{"compound": "CeCo3B2", "space_group": "P6/mmm", "method": "vdW-DF2", "ΔH_f [eV per atom]": -0.37}
{"compound": "AlB2-type yttrium diboride", "method": "B3LYP", "ΔH_f [eV per atom]": -0.58}
{"compound": "Ca12Al14O33", "space_group": "I-4", "method": "SCAN", "ΔH_f [eV per atom]": -3.34, "experiment": "Ca12Al14O33 (I-43d): formation enthalpy -4617 kcal/mol, or -3.393 eV/atom (298 K)"}
{"compound": "CsYHgSe3", "space_group": "Cmcm", "method": "r²SCAN", "ΔH_f [eV per atom]": -1.45}
{"compound": "L12 TmIn3", "method": "GGA-PBEsol", "ΔH_f [eV per atom]": -0.43}
{"compound": "iron chromite", "space_group": "Fd-3m", "method": "LAK", "ΔH_f [eV per atom]": -2.25, "experiment": "formation enthalpy -1444.7 kJ/mol (chromite, 298 K)"}
{"compound": "α-Bi2O2(SeO3)", "space_group": "Aem2", "method": "r2SCAN, corrected for spin-orbit coupling", "ΔH_f [eV per atom]": -1.08, "experiment": "formation enthalpy -884.5 kJ/mol (298.15 K, determinations scatter widely, none recommended, decomposition vapour pressure)"}
{"compound": "demicheleite-(Cl) (bismuth sulfochloride)", "space_group": "Pnma", "method": "r²SCAN", "ΔH_f [eV per atom]": -0.78, "experiment": "formation enthalpy -208 kJ/mol (give or take 0.023, at 298 K, from decomposition pressures)"}